First-principles data

As measured, AlSb (F-43m) has a volume of 28.86 Å³/atom (diffraction). DFT (LDA) gives AlSb (Pa-3) a V/N of 26 Å3/atom.

In the lab, S2Ti (C2/m) shows a volume of 39.12 Å³/atom (diffraction). DFT (r2SCAN) gives S2Ti (P42/nmc) a V/N of 18 Å3/atom.

In the lab, PtFe3 (Pm-3m) shows a volume of 14.49 Å³/atom (diffraction). DFT (PBEsol) gives PtFe3 (P4/mmm) a V/N of 12 Å3/atom.

DFT (LDA) gives S6Ti2Zr (P-3m1) a V/N of 19 Å3/atom.

In the lab, CuInS2 (I-42d) shows a volume of 21.04 Å³/atom (diffraction). WC gives chalcopyrite CuInS2 (I-42d) a V/N of 21 Å3/atom.

SevenNet-0 (machine-learned potential) gives ordered Ga0.75Al0.25P (R3m) ((0001) biaxial strain, ε = +2.4%) a V/N of 21 Å3/atom.

DFT (PBEsol) predicts that L11 CuPt has a V/N of 13 Å3/atom.

rev-vdW-DF2 gives Se4SnTa (P-6m2) a V/N of 24 Å3/atom.

rev-vdW-DF2 predicts that BiGe2Sb3Te8 (Cm) has a V/N of 32 Å3/atom.

DFT (PBE) gives PbPt5Sn (P4/mmm) a V/N of 19 Å3/atom.

DFT (LDA) predicts that GeSi2 (C2/m) (-1.5% uniaxial strain along [100]) has a V/N of 20 Å3/atom.

In experiments on BiTe (P-3m1), the volume is 33.94 Å³/atom (diffraction). GFN1-xTB (tight binding) predicts that BiTe (P63/mmc) (B4-type starting model) has a V/N of 39 Å3/atom.

PET-OMat-S (machine-learned potential) predicts that Co7Ni (Pmm2) ((001) biaxial strain, ε = +1.5%) has a V/N of 11 Å3/atom.

r2SCAN+D3(BJ) predicts that As2AlB3N6 (P3m1) (at 1 GPa) has a V/N of 10 Å3/atom.

DFT (LDA) gives Cr2Br5 (C2/c) a V/N of 25 Å3/atom.

vdW-DF2 predicts that K2MgF2Cl2 (I4/mmm) has a V/N of 25 Å3/atom.